{"compound": "TaNb3VN5", "space_group": "R3m, no. 160", "system": "at 4 GPa", "method": "MACE-MPA-0 (machine-learned potential)", "average volume per atom [Å^3/atom]": 10.4}
{"compound": "SiO2", "space_group": "I4/mcm", "experiment": "SiO2 (P3221): volume 12.56 Å³/atom (diffraction)", "method": "PBE+D3(BJ)", "average volume per atom [Å^3/atom]": 12.8}